Relaxed structures from a DFT study of Cd on Si's site in Si2CN4 (Aea2)

They can include metastable forms and reference structures, such as a clean host or a free molecule. Learned potentials proposed many of the starting structures, and made any amorphous part.

A periodic cell (C12CdN48Si23, charge -2), relaxed in r2SCAN with forces of up to 0.12 eV/Å left:
84
Lattice="10.9346 0 0 5.4673 -6.963 -7.2743 5.4673 6.963 -7.2743" pbc="T T T"
C 16.363 0.086 -14.379
C 10.638 -0.274 -13.91
N 10.225 0.802 -13.574
N 13.84 -1.095 -11.95
N 19.355 -1.183 -11.905
C 19.085 -0.007 -11.898
C 13.662 0.09 -11.79
N 18.762 1.152 -11.813
N 13.483 1.265 -11.566
Si 7.705 -4.202 -9.796
Si 13.194 -4.062 -9.71
Si 15.959 -2.871 -9.732
Si 10.407 -2.789 -9.729
Si 16.938 2.772 -9.735
Si 11.489 2.89 -9.741
Si 8.7 4.096 -9.688
Si 14.268 4.21 -9.687
N 10.677 -1.123 -9.532
C 16.458 -0.051 -9.496
C 10.923 0.059 -9.526
N 11.155 1.243 -9.464
N 16.492 1.159 -9.511
N 16.418 -1.252 -9.424
N 17.085 -3.999 -9.253
N 11.677 -3.686 -8.968
N 8.916 -3.232 -8.983
N 14.419 -3.127 -8.962
N 7.523 3.067 -8.954
N 12.993 3.281 -8.972
N 15.758 3.746 -8.952
N 10.242 3.802 -8.961
Si 11.518 -4.057 -7.291
Si 8.747 -2.914 -7.28
Si 14.203 -2.675 -7.284
N 13.436 -1.135 -7.302
Si 7.714 2.727 -7.276
Si 13.144 2.897 -7.303
Si 15.973 4.067 -7.276
Si 10.385 4.206 -7.304
Cd 5.779 -4.552 -7.221
C 13.471 0.065 -7.185
N 11.094 -5.688 -7.075
N 8.288 -1.272 -7.069
C 8.254 -0.07 -7.067
N 10.688 5.859 -7.089
N 8.233 1.142 -7.006
N 13.474 1.265 -7.028
N 5.639 5.58 -6.924
N 10.337 -3.051 -6.559
N 11.644 3.302 -6.555
N 8.874 3.806 -6.561
N 14.412 3.809 -6.58
N 7.751 -3.967 -6.479
N 13.04 -3.765 -6.543
N 15.645 -2.714 -6.468
N 6.174 2.973 -6.54
Si 13.142 -4.153 -4.87
Si 10.438 -2.742 -4.865
Si 11.495 2.907 -4.878
Si 8.752 4.238 -4.895
Si 14.265 4.159 -4.91
Si 7.714 -4.087 -4.834
Si 4.891 -2.697 -4.826
Si 6.064 2.796 -4.836
C 10.95 0.078 -4.668
N 11.05 1.277 -4.721
N 10.841 -1.121 -4.565
C 5.457 0.033 -4.352
N 5.808 1.185 -4.428
N 5.116 -1.113 -4.19
N 13.065 3.168 -4.209
N 10.273 3.902 -4.174
N 6.174 -3.664 -4.126
N 11.631 -3.744 -4.118
N 3.422 -3.25 -4.065
N 8.928 -3.075 -4.088
N 7.564 3.258 -4.115
N 4.83 3.784 -4.134
N 2.767 1.134 -2.382
C 2.759 -0.067 -2.27
C 8.292 0.071 -2.158
N 8.056 1.252 -2.198
N 2.753 -1.269 -2.115
N 8.528 -1.111 -2.067

A periodic cell (C12CdN48Si23, atomic moments summing to 1.4 μB), relaxed in r2SCAN with forces of up to 0.21 eV/Å left:
84
Lattice="10.9346 0 0 5.4673 -6.963 -7.2743 5.4673 6.963 -7.2743" pbc="T T T"
C 16.377 0.038 -14.37
C 10.735 -0.252 -13.774
N 10.494 0.827 -13.272
N 13.837 -1.112 -11.984
N 19.351 -1.197 -11.897
C 19.068 -0.025 -11.9
C 13.684 0.076 -11.853
N 18.751 1.134 -11.84
N 13.531 1.262 -11.667
Si 7.728 -4.207 -9.787
Si 13.181 -4.082 -9.713
Si 10.414 -2.783 -9.741
Si 15.935 -2.834 -9.727
Si 16.934 2.779 -9.732
Si 11.486 2.874 -9.743
Si 8.703 4.084 -9.7
Si 14.252 4.208 -9.682
N 10.709 -1.137 -9.498
C 10.938 0.048 -9.527
C 16.445 -0.038 -9.471
N 11.165 1.231 -9.492
N 16.484 1.165 -9.501
N 16.399 -1.242 -9.385
N 17.099 -3.948 -9.196
N 11.66 -3.707 -8.976
N 8.909 -3.206 -8.996
N 14.41 -3.144 -8.96
N 7.519 3.076 -8.958
N 12.986 3.265 -8.976
N 10.243 3.793 -8.974
N 15.754 3.764 -8.961
Cd 5.753 -4.67 -7.284
Si 11.506 -4.117 -7.312
Si 8.746 -2.857 -7.319
Si 14.178 -2.722 -7.294
Si 7.705 2.744 -7.282
Si 13.144 2.884 -7.307
Si 15.944 4.061 -7.284
Si 10.39 4.174 -7.309
N 13.533 -1.153 -7.207
N 11.088 -5.733 -7.084
C 8.218 -0.062 -7.053
C 13.529 0.052 -7.147
N 10.722 5.812 -7.057
N 8.258 -1.269 -7.032
N 8.188 1.142 -7.01
N 13.496 1.251 -7.041
N 5.565 5.617 -6.959
N 10.283 -3.142 -6.555
N 11.635 3.246 -6.558
N 8.88 3.792 -6.56
N 14.398 3.804 -6.569
N 7.724 -3.952 -6.505
N 13.016 -3.788 -6.543
N 15.669 -2.83 -6.503
N 6.168 3.007 -6.545
Si 13.119 -4.174 -4.864
Si 10.424 -2.762 -4.863
Si 11.487 2.878 -4.88
Si 14.25 4.147 -4.897
Si 8.753 4.21 -4.895
Si 7.71 -4.086 -4.804
Si 4.883 -2.741 -4.828
Si 6.058 2.801 -4.845
N 10.845 -1.14 -4.66
C 10.947 0.062 -4.673
N 11.045 1.263 -4.629
N 5.791 1.181 -4.46
C 5.443 0.029 -4.442
N 5.09 -1.121 -4.345
N 13.049 3.146 -4.19
N 10.28 3.888 -4.157
N 11.613 -3.753 -4.119
N 6.175 -3.669 -4.137
N 3.417 -3.271 -4.082
N 8.913 -3.073 -4.089
N 7.556 3.247 -4.112
N 4.828 3.786 -4.141
N 2.729 1.139 -2.289
N 2.77 -1.272 -2.151
C 2.751 -0.069 -2.249
C 8.278 0.063 -2.16
N 8.056 1.247 -2.176
N 8.51 -1.119 -2.08

A periodic cell (C12CdN48Si23, charge +2), relaxed in r2SCAN with forces of up to 0.17 eV/Å left:
84
Lattice="10.9346 0 0 5.4673 -6.963 -7.2743 5.4673 6.963 -7.2743" pbc="T T T"
C 10.821 -0.063 -14.373
C 16.342 0.08 -14.357
N 13.677 -1.232 -11.886
C 19.138 0.069 -11.923
N 18.892 1.246 -11.942
N 19.416 -1.105 -11.85
Si 13.155 2.607 -11.675
C 13.62 -0.096 -11.527
N 11.542 3.015 -11.374
N 13.537 1.069 -11.165
Si 7.642 -4.141 -9.771
Si 10.398 -2.9 -9.789
Si 16.886 2.818 -9.775
Si 13.185 -4.122 -9.703
Si 15.921 -2.824 -9.721
Si 11.366 2.789 -9.657
Si 8.669 4.172 -9.723
Si 14.145 4.192 -9.693
N 16.35 -1.202 -9.459
C 16.431 -0.003 -9.517
N 16.515 1.204 -9.52
N 11.001 1.088 -9.336
N 17.054 -3.927 -9.144
C 10.71 -0.044 -9.125
N 11.637 -3.767 -9.004
N 8.882 -3.175 -9.03
N 14.365 -3.107 -8.978
N 7.451 3.191 -8.992
N 12.914 3.18 -8.99
N 10.172 3.764 -8.953
N 15.663 3.779 -8.99
N 10.388 -1.245 -8.911
Si 9.244 -2.152 -7.717
Cd 16.165 -4.95 -7.507
Si 11.444 -4.081 -7.306
Si 14.203 -2.727 -7.286
Si 7.639 2.869 -7.325
Si 13.087 2.866 -7.287
Si 15.825 4.012 -7.319
Si 10.362 4.207 -7.296
N 13.727 -1.12 -7.079
C 13.629 0.077 -7.065
N 16.208 5.744 -7.117
N 10.736 5.849 -7.108
N 8.267 -5.672 -6.976
N 10.963 -5.674 -6.997
N 8.115 -1.18 -6.976
C 8.046 0.047 -7.015
N 8 1.237 -7.004
N 13.51 1.277 -7.002
N 12.95 -3.724 -6.581
N 10.225 -3.021 -6.605
N 11.582 3.247 -6.559
N 8.84 3.84 -6.562
N 14.314 3.868 -6.576
N 15.65 -3.119 -6.505
N 6.132 3.156 -6.543
N 7.945 -4.872 -6.258
Si 13.093 -4.072 -4.905
Si 4.905 -2.842 -4.874
Si 10.333 -2.73 -4.896
Si 6 2.757 -4.866
Si 11.467 2.888 -4.871
Si 8.714 4.105 -4.872
Si 14.201 4.224 -4.889
N 11.106 1.246 -4.657
N 10.566 -1.104 -4.562
C 5.473 -0.052 -4.563
C 10.848 0.074 -4.635
N 5.556 1.158 -4.59
N 5.394 -1.254 -4.469
N 11.558 -3.715 -4.168
N 13.005 3.246 -4.176
N 4.833 3.861 -4.183
N 10.236 3.863 -4.155
N 3.381 -3.157 -4.101
N 8.823 -3.162 -4.112
N 7.528 3.099 -4.126
N 2.74 1.22 -2.386
C 2.786 0.02 -2.306
N 2.841 -1.176 -2.134
N 8.303 -1.163 -2.134
C 8.214 0.038 -2.131
N 8.156 1.242 -2.03

A periodic cell (C12CdN48Si23, charge +4), relaxed in r2SCAN with forces of up to 0.14 eV/Å left:
84
Lattice="10.9346 0 0 5.4673 -6.963 -7.2743 5.4673 6.963 -7.2743" pbc="T T T"
C 16.519 -0.003 -14.327
C 10.884 -0.195 -13.989
N 13.688 1.153 -12.51
C 13.722 -0.052 -12.25
N 13.784 -1.205 -11.958
N 18.926 1.237 -11.847
C 19.17 0.052 -11.728
N 19.424 -1.125 -11.647
N 11.695 2.976 -11.375
Si 13.203 -4.163 -9.756
Si 10.464 -2.956 -9.752
Si 15.82 -2.627 -9.715
Si 16.978 2.965 -9.736
Si 14.212 4.116 -9.713
Si 8.826 4.244 -9.746
N 16.614 1.323 -9.567
Si 11.49 2.734 -9.646
Si 7.659 -4.12 -9.536
C 16.388 0.15 -9.501
N 16.146 -1.035 -9.386
N 11.132 1.023 -9.364
C 10.834 -0.104 -9.129
N 11.695 -3.851 -8.973
N 14.339 -3.105 -8.991
N 7.563 3.309 -9
N 10.3 3.745 -8.955
N 15.717 3.859 -8.951
N 8.97 -3.216 -8.926
N 10.511 -1.302 -8.883
N 13.022 3.116 -8.94
N 17.068 -3.483 -8.686
Si 9.394 -2.176 -7.644
N 6.07 -3.498 -7.37
Si 11.577 -4.151 -7.278
Si 14.258 -2.67 -7.345
Si 7.69 2.846 -7.343
Si 10.43 4.14 -7.272
N 8.083 1.193 -7.192
Si 13.2 2.889 -7.217
Si 15.962 4.149 -7.245
Cd 14.085 -5.885 -7.096
C 8.173 0.017 -7.055
N 10.679 5.827 -7.079
N 11.528 -5.832 -6.975
N 5.771 5.625 -6.998
N 8.284 -1.204 -6.896
N 13.925 -1.113 -6.907
C 13.772 0.092 -6.934
N 13.604 1.277 -6.896
N 15.934 -3.074 -6.712
N 13.153 -3.766 -6.551
N 10.382 -3.106 -6.582
N 6.157 3.012 -6.577
N 11.684 3.262 -6.478
N 8.924 3.748 -6.543
N 14.386 3.925 -6.492
N 5.137 -6.016 -6.406
Si 5.125 -2.876 -4.884
Si 10.432 -2.736 -4.891
Si 6.038 2.715 -4.899
Si 8.75 4.105 -4.884
Si 13.213 -4.055 -4.815
Si 11.514 2.874 -4.794
Si 14.231 4.199 -4.774
N 5.653 -1.308 -4.657
Si 7.785 -4.376 -4.614
N 10.524 -1.085 -4.639
C 5.641 -0.096 -4.615
C 10.848 0.081 -4.619
N 11.129 1.25 -4.558
N 5.66 1.106 -4.507
N 3.577 -3.146 -4.162
N 11.707 -3.6 -4.134
N 8.948 -3.292 -4.124
N 7.557 3.11 -4.143
N 4.865 3.777 -4.134
N 10.269 3.852 -4.076
N 12.987 3.255 -3.958
N 8.211 -1.221 -2.404
N 3.092 -1.063 -2.274
C 8.206 -0.03 -2.331
C 2.681 0.063 -2.137
N 8.221 1.183 -2.094
N 2.275 1.196 -1.961

A periodic cell (C12CdN48Si23, charge -1, atomic moments summing to 0.7 μB), relaxed in r2SCAN with forces of up to 0.14 eV/Å left:
84
Lattice="10.9346 0 0 5.4673 -6.963 -7.2743 5.4673 6.963 -7.2743" pbc="T T T"
C 16.365 0.062 -14.374
C 10.723 -0.297 -13.839
N 10.42 0.783 -13.388
N 13.814 -1.108 -11.971
N 19.357 -1.19 -11.911
C 19.077 -0.017 -11.908
C 13.667 0.081 -11.824
N 18.762 1.144 -11.844
N 13.515 1.264 -11.622
Si 7.717 -4.21 -9.796
Si 13.192 -4.076 -9.709
Si 15.952 -2.867 -9.726
Si 10.417 -2.79 -9.741
Si 16.936 2.756 -9.736
Si 11.477 2.879 -9.739
Si 8.693 4.092 -9.69
Si 14.254 4.201 -9.68
N 10.699 -1.136 -9.52
C 16.466 -0.063 -9.482
C 10.931 0.048 -9.53
N 16.507 1.144 -9.499
N 11.156 1.233 -9.48
N 16.425 -1.265 -9.405
N 17.095 -3.995 -9.23
N 11.67 -3.704 -8.972
N 8.916 -3.217 -8.999
N 14.416 -3.137 -8.959
N 7.515 3.068 -8.952
N 12.983 3.266 -8.975
N 15.743 3.719 -8.957
N 10.233 3.795 -8.963
Si 11.507 -4.091 -7.302
Si 8.748 -2.871 -7.316
Si 14.195 -2.689 -7.283
N 13.454 -1.146 -7.274
Si 7.711 2.733 -7.277
Si 13.134 2.878 -7.307
Si 15.946 4.018 -7.286
Si 10.387 4.19 -7.304
Cd 5.775 -4.587 -7.229
C 13.485 0.054 -7.172
N 11.08 -5.71 -7.074
N 8.256 -1.269 -7.061
C 8.23 -0.064 -7.062
N 10.706 5.835 -7.074
N 8.215 1.143 -7
N 13.485 1.254 -7.029
N 5.582 5.576 -7.018
N 10.301 -3.099 -6.556
N 11.635 3.272 -6.555
N 8.876 3.798 -6.559
N 14.4 3.793 -6.574
N 7.76 -3.959 -6.492
N 13.018 -3.77 -6.546
N 15.64 -2.768 -6.469
N 6.173 2.986 -6.532
Si 13.132 -4.16 -4.872
Si 10.43 -2.759 -4.859
Si 11.487 2.888 -4.881
Si 14.254 4.15 -4.904
Si 8.749 4.219 -4.892
Si 7.708 -4.082 -4.81
Si 4.878 -2.712 -4.827
Si 6.061 2.784 -4.829
C 10.95 0.06 -4.676
N 11.044 1.26 -4.7
N 10.85 -1.142 -4.601
C 5.45 0.023 -4.37
N 5.8 1.176 -4.431
N 5.11 -1.124 -4.222
N 13.054 3.154 -4.204
N 10.271 3.887 -4.164
N 11.619 -3.764 -4.119
N 6.169 -3.676 -4.13
N 3.411 -3.255 -4.066
N 8.917 -3.073 -4.085
N 7.561 3.246 -4.111
N 4.827 3.781 -4.143
C 2.762 -0.067 -2.258
N 2.769 1.137 -2.341
C 8.289 0.061 -2.154
N 8.068 1.246 -2.177
N 2.757 -1.269 -2.123
N 8.518 -1.122 -2.069

A periodic cell (C12CdN48Si23, charge +1, atomic moments summing to 0.7 μB), relaxed in r2SCAN with forces of up to 0.16 eV/Å left:
84
Lattice="10.9346 0 0 5.4673 -6.963 -7.2743 5.4673 6.963 -7.2743" pbc="T T T"
C 10.82 -0.057 -14.358
C 16.325 0.083 -14.351
N 19.45 -1.095 -11.864
C 19.15 0.075 -11.92
N 18.881 1.247 -11.919
N 13.642 -1.244 -11.849
C 13.605 -0.075 -11.577
N 11.557 3.042 -11.365
N 13.528 1.089 -11.227
Si 7.656 -4.177 -9.782
Si 10.402 -2.899 -9.78
Si 16.893 2.802 -9.772
Si 13.185 -4.144 -9.705
Si 15.924 -2.851 -9.723
Si 11.395 2.777 -9.668
Si 8.682 4.163 -9.707
Si 14.145 4.154 -9.697
C 16.437 -0.026 -9.513
N 16.532 1.181 -9.528
N 16.351 -1.225 -9.438
N 11.009 1.071 -9.343
N 17.059 -3.963 -9.179
C 10.709 -0.059 -9.133
N 11.644 -3.766 -8.997
N 8.888 -3.207 -9.03
N 14.376 -3.145 -8.974
N 7.459 3.174 -8.986
N 12.925 3.157 -8.966
N 15.67 3.757 -8.985
N 10.372 -1.256 -8.919
N 10.186 3.74 -8.947
Si 9.22 -2.198 -7.701
Cd 16.332 -4.912 -7.421
Si 11.448 -4.084 -7.298
Si 14.21 -2.745 -7.288
Si 7.646 2.867 -7.316
Si 13.091 2.858 -7.273
Si 15.83 4.018 -7.32
Si 10.365 4.205 -7.295
N 13.72 -1.128 -7.129
C 13.624 0.068 -7.068
N 10.724 5.849 -7.109
N 16.203 5.75 -7.121
N 10.984 -5.678 -6.99
N 8.107 -1.188 -6.99
C 8.046 0.039 -7.02
N 7.993 1.229 -6.996
N 13.507 1.266 -6.958
N 8.081 -5.547 -6.879
N 12.957 -3.729 -6.57
N 10.252 -3.004 -6.597
N 8.846 3.832 -6.556
N 14.324 3.859 -6.568
N 15.653 -3.097 -6.488
N 6.138 3.165 -6.541
N 11.587 3.251 -6.55
N 7.774 -4.517 -6.365
Si 13.094 -4.067 -4.893
Si 4.914 -2.839 -4.854
Si 10.324 -2.73 -4.882
Si 6.008 2.765 -4.865
Si 11.467 2.897 -4.865
Si 8.705 4.132 -4.865
Si 14.212 4.226 -4.886
N 11.115 1.251 -4.659
Si 7.69 -4.345 -4.562
N 10.574 -1.098 -4.551
C 5.461 -0.04 -4.559
C 10.856 0.078 -4.629
N 5.55 1.168 -4.609
N 5.372 -1.238 -4.445
N 11.561 -3.71 -4.16
N 13.008 3.262 -4.178
N 4.841 3.861 -4.176
N 10.233 3.869 -4.157
N 3.381 -3.153 -4.092
N 8.827 -3.167 -4.104
N 7.535 3.088 -4.127
N 2.762 1.183 -2.512
C 2.81 -0.002 -2.318
N 2.865 -1.191 -2.078
N 8.306 -1.198 -2.113
C 8.194 0.002 -2.135
N 8.101 1.205 -2.065

A periodic cell (C12CdN48Si23, charge +3, atomic moments summing to 0.7 μB), relaxed in r2SCAN with forces of up to 0.20 eV/Å left:
84
Lattice="10.9346 0 0 5.4673 -6.963 -7.2743 5.4673 6.963 -7.2743" pbc="T T T"
C 21.761 -0.081 -14.431
C 16.352 0.067 -14.342
N 18.88 1.251 -11.974
N 13.654 -1.248 -11.893
C 19.142 0.078 -11.921
N 19.433 -1.093 -11.815
Si 13.17 2.572 -11.662
C 13.619 -0.119 -11.507
N 11.553 2.973 -11.374
N 13.562 1.042 -11.124
Si 7.651 -4.108 -9.762
Si 10.41 -2.917 -9.8
Si 16.9 2.882 -9.783
Si 13.183 -4.135 -9.7
Si 15.862 -2.732 -9.741
Si 11.368 2.764 -9.655
Si 8.702 4.173 -9.749
Si 14.135 4.199 -9.686
N 16.308 -1.141 -9.455
C 16.436 0.056 -9.519
N 16.565 1.252 -9.53
N 11.02 1.063 -9.319
N 17.037 -3.816 -9.099
C 10.727 -0.071 -9.125
N 11.627 -3.809 -9.006
N 8.892 -3.191 -9.015
N 14.337 -3.065 -8.988
N 12.909 3.181 -8.986
N 7.455 3.253 -8.99
N 10.179 3.748 -8.953
N 15.661 3.805 -8.987
N 10.403 -1.274 -8.918
Si 9.259 -2.145 -7.71
Cd 16.018 -5.02 -7.61
Si 11.445 -4.099 -7.303
Si 14.191 -2.71 -7.288
Si 7.636 2.866 -7.331
Si 13.089 2.879 -7.282
Si 15.825 4.007 -7.309
Si 10.357 4.2 -7.297
N 8.009 1.232 -7.053
N 16.248 5.727 -7.106
N 10.731 5.839 -7.1
N 8.261 -5.718 -6.955
N 10.99 -5.689 -6.973
N 8.105 -1.187 -7.002
N 13.813 -1.094 -7.038
C 8.046 0.042 -7.049
C 13.663 0.099 -7.029
N 13.511 1.292 -6.963
N 12.945 -3.695 -6.577
N 10.218 -3.045 -6.609
N 11.577 3.24 -6.554
N 8.836 3.831 -6.561
N 14.308 3.887 -6.565
N 15.634 -3.209 -6.525
N 6.12 3.118 -6.548
N 7.936 -4.926 -6.234
Si 13.091 -4.061 -4.902
Si 4.947 -2.879 -4.892
Si 10.311 -2.715 -4.908
Si 5.996 2.723 -4.868
Si 11.46 2.89 -4.873
Si 8.689 4.092 -4.878
Si 14.203 4.24 -4.879
N 5.478 -1.295 -4.561
N 10.499 -1.071 -4.619
C 5.507 -0.088 -4.599
C 10.813 0.098 -4.622
N 5.547 1.125 -4.573
N 11.099 1.266 -4.567
N 11.561 -3.658 -4.173
N 12.988 3.268 -4.158
N 4.831 3.836 -4.191
N 3.408 -3.158 -4.131
N 8.821 -3.179 -4.101
N 7.528 3.064 -4.125
N 10.225 3.868 -4.149
C 2.734 0.026 -2.303
N 2.529 1.214 -2.33
N 2.942 -1.153 -2.173
N 8.282 -1.139 -2.171
C 8.254 0.059 -2.119
N 8.278 1.271 -1.968

A periodic cell (C12CdN48Si23, charge -3, atomic moments summing to 0.7 μB), relaxed in r2SCAN with forces of up to 0.20 eV/Å left:
84
Lattice="10.9346 0 0 5.4673 -6.963 -7.2743 5.4673 6.963 -7.2743" pbc="T T T"
C 16.405 0.009 -14.343
C 10.704 -0.275 -13.778
N 10.406 0.794 -13.315
N 13.868 -1.094 -12.055
C 19.016 -0.032 -11.851
N 19.254 -1.219 -11.815
C 13.641 0.07 -11.833
N 18.725 1.139 -11.814
N 13.418 1.224 -11.566
Si 13.298 -4.174 -9.755
Si 7.69 -4.207 -9.745
Si 10.464 -2.851 -9.707
Si 15.924 -2.835 -9.71
Si 16.909 2.825 -9.734
Si 11.509 2.879 -9.731
Si 8.703 4.066 -9.67
Si 14.273 4.304 -9.742
N 16.474 1.199 -9.581
N 10.788 -1.179 -9.508
C 11.001 0.015 -9.507
C 16.417 -0.006 -9.528
N 11.208 1.208 -9.452
N 16.355 -1.203 -9.424
N 17.088 -3.909 -9.194
N 11.716 -3.825 -8.98
N 8.947 -3.255 -8.974
N 12.976 3.383 -8.951
N 14.389 -3.087 -8.948
N 7.501 3.067 -8.942
N 10.232 3.742 -8.94
N 15.721 3.755 -8.928
Si 11.524 -4.114 -7.282
Si 8.77 -2.942 -7.267
Si 14.181 -2.685 -7.271
Si 7.676 2.715 -7.267
Si 13.135 2.901 -7.302
Si 10.396 4.125 -7.277
Si 15.922 4.076 -7.261
Cd 5.736 -4.583 -7.216
N 13.426 -1.136 -7.205
C 13.5 0.066 -7.181
N 8.307 -1.295 -7.068
C 8.228 -0.096 -7.067
N 13.567 1.274 -7.128
N 10.774 5.772 -7.057
N 11.096 -5.757 -7.024
N 8.152 1.114 -7.019
N 5.605 5.591 -6.936
N 8.867 3.764 -6.557
N 7.743 -3.99 -6.49
N 13.043 -3.802 -6.532
N 10.361 -3.065 -6.548
N 15.63 -2.739 -6.455
N 6.136 2.984 -6.532
N 11.604 3.146 -6.509
N 14.366 3.83 -6.535
Si 13.127 -4.148 -4.852
Si 14.198 4.124 -4.857
Si 8.734 4.224 -4.899
Si 7.707 -4.124 -4.841
Si 4.896 -2.717 -4.813
Si 10.416 -2.657 -4.836
Si 6.04 2.809 -4.825
Si 11.408 2.783 -4.803
N 10.669 -1.033 -4.48
C 5.466 0.028 -4.352
N 5.8 1.186 -4.421
N 10.741 1.25 -4.426
N 5.132 -1.122 -4.203
N 13.017 3.07 -4.181
N 10.259 3.92 -4.16
N 6.173 -3.684 -4.119
N 11.644 -3.667 -4.103
N 8.932 -3.182 -4.101
N 7.511 3.322 -4.118
N 4.786 3.767 -4.117
N 3.43 -3.27 -4.049
C 10.238 0.099 -4.006
C 9.054 0.153 -2.889
N 8.573 1.321 -2.57
N 8.685 -0.992 -2.377
C 2.727 -0.086 -2.203
N 2.664 1.116 -2.246
N 2.793 -1.29 -2.1

A periodic cell (C12CdN48Si23, charge -4), relaxed in r2SCAN with forces of up to 0.20 eV/Å left:
84
Lattice="10.9346 0 0 5.4673 -6.963 -7.2743 5.4673 6.963 -7.2743" pbc="T T T"
C 10.693 -0.24 -13.768
N 10.41 0.837 -13.314
N 19.308 -1.209 -11.948
N 13.826 -1.088 -11.877
C 19.047 -0.031 -11.917
C 13.679 0.116 -11.829
N 18.752 1.133 -11.806
N 13.526 1.306 -11.703
Si 7.688 -4.196 -9.792
Si 10.397 -2.786 -9.753
Si 11.496 2.87 -9.757
Si 13.168 -4.182 -9.695
Si 15.922 -2.869 -9.738
Si 16.887 2.822 -9.716
Si 8.708 4.07 -9.7
N 10.544 -1.106 -9.6
C 10.878 0.051 -9.6
Si 14.163 4.367 -9.64
N 16.341 -1.217 -9.451
C 16.395 -0.012 -9.48
N 11.19 1.212 -9.549
N 16.445 1.199 -9.447
N 17.083 -3.949 -9.239
N 11.673 -3.599 -9
N 8.905 -3.233 -9.002
N 14.402 -3.175 -8.977
N 7.493 3.099 -8.959
N 13.011 3.169 -9.002
N 10.213 3.709 -8.982
N 15.726 3.841 -8.965
N 11.314 5.738 -7.532
Si 11.541 -4.237 -7.377
N 13.394 -1.164 -7.364
Si 10.543 4.312 -7.381
N 11.291 -5.871 -7.335
Si 8.791 -2.904 -7.296
Si 14.161 -2.71 -7.308
Si 7.763 2.814 -7.28
Si 13.139 2.851 -7.326
Si 15.947 4.1 -7.287
Cd 5.739 -4.549 -7.233
C 13.46 0.028 -7.201
N 8.517 -1.195 -7.119
C 8.38 0.001 -7.089
N 8.269 1.21 -7.012
N 13.505 1.221 -6.996
N 5.584 5.616 -6.902
N 10.338 -3.229 -6.569
N 6.202 3.039 -6.56
N 11.634 3.205 -6.563
N 14.409 3.76 -6.584
N 8.935 3.925 -6.604
N 7.671 -3.801 -6.485
N 13.02 -3.782 -6.544
N 15.601 -2.699 -6.48
Si 13.112 -4.168 -4.883
Si 10.418 -2.794 -4.898
Si 6.081 2.813 -4.86
Si 11.479 2.871 -4.892
Si 14.246 4.13 -4.927
Si 8.764 4.249 -4.911
Si 7.709 -4.007 -4.849
Si 4.865 -2.699 -4.84
N 10.904 -1.165 -4.734
C 10.965 0.041 -4.705
N 11.043 1.244 -4.646
N 5.743 1.196 -4.525
C 5.423 0.041 -4.405
N 5.089 -1.104 -4.224
N 13.056 3.138 -4.212
N 4.826 3.788 -4.162
N 10.28 3.899 -4.182
N 11.608 -3.764 -4.108
N 6.161 -3.647 -4.135
N 3.398 -3.26 -4.082
N 8.907 -3.007 -4.071
N 7.587 3.222 -4.137
C 2.758 -0.07 -2.26
N 2.707 1.131 -2.339
N 2.798 -1.274 -2.144
N 7.931 1.193 -2.077
N 8.23 -1.098 -1.92
C 7.599 0.017 -1.603
C 6.313 -0.033 -0.546

A periodic cell (C12CdN48Si23, charge -3, atomic moments summing to 0.7 μB), relaxed in r2SCAN with forces of up to 0.34 eV/Å left:
84
Lattice="10.9346 0 0 5.4673 -6.963 -7.2743 5.4673 6.963 -7.2743" pbc="T T T"
C 10.688 -0.223 -13.786
N 10.399 0.853 -13.334
N 19.32 -1.203 -11.945
N 13.806 -1.096 -11.873
C 19.052 -0.027 -11.912
C 13.677 0.11 -11.829
N 18.746 1.135 -11.804
N 13.543 1.305 -11.709
Si 7.699 -4.193 -9.789
Si 10.408 -2.788 -9.757
Si 11.481 2.864 -9.762
Si 13.176 -4.186 -9.703
Si 15.923 -2.863 -9.739
Si 16.892 2.821 -9.714
Si 8.707 4.078 -9.704
Si 14.173 4.289 -9.66
N 10.591 -1.116 -9.584
C 10.907 0.045 -9.587
C 16.372 -0.003 -9.472
N 11.208 1.21 -9.534
N 16.299 -1.206 -9.442
N 16.433 1.209 -9.439
N 17.09 -3.939 -9.239
N 11.68 -3.628 -9.004
N 8.915 -3.224 -9.008
N 14.408 -3.204 -8.974
N 7.491 3.109 -8.96
N 12.998 3.197 -8.991
N 10.211 3.709 -8.978
N 15.723 3.86 -8.973
N 11.276 5.743 -7.499
N 11.347 -5.862 -7.358
Si 11.545 -4.193 -7.367
N 13.407 -1.165 -7.383
Si 10.52 4.286 -7.37
Si 8.786 -2.89 -7.309
Si 14.168 -2.715 -7.312
Si 7.764 2.815 -7.284
Si 13.143 2.848 -7.311
Si 15.951 4.109 -7.283
Cd 5.746 -4.543 -7.238
C 13.47 0.027 -7.22
N 8.521 -1.19 -7.117
C 8.381 0.006 -7.091
N 8.269 1.215 -7.014
N 13.512 1.221 -7.017
N 5.578 5.636 -6.931
N 10.33 -3.23 -6.561
N 6.207 3.052 -6.56
N 11.637 3.211 -6.561
N 14.407 3.774 -6.585
N 8.934 3.924 -6.596
N 7.674 -3.802 -6.493
N 13.019 -3.776 -6.539
N 15.612 -2.707 -6.487
Si 13.118 -4.169 -4.877
Si 7.703 -4.02 -4.858
Si 10.43 -2.788 -4.892
Si 6.078 2.809 -4.862
Si 11.482 2.876 -4.886
Si 14.251 4.135 -4.921
Si 8.763 4.246 -4.901
Si 4.872 -2.701 -4.844
N 10.886 -1.158 -4.711
C 10.957 0.048 -4.7
N 11.037 1.25 -4.646
N 5.748 1.193 -4.521
C 5.428 0.036 -4.409
N 5.104 -1.111 -4.224
N 13.057 3.141 -4.209
N 4.831 3.79 -4.163
N 10.287 3.908 -4.184
N 11.611 -3.766 -4.107
N 6.166 -3.653 -4.135
N 3.403 -3.256 -4.085
N 8.904 -3.003 -4.076
N 7.597 3.194 -4.138
C 2.764 -0.065 -2.255
N 2.711 1.137 -2.328
N 2.81 -1.269 -2.138
N 7.942 1.152 -2.082
N 8.121 -1.132 -1.927
C 7.545 0.015 -1.6
C 6.29 -0.051 -0.537
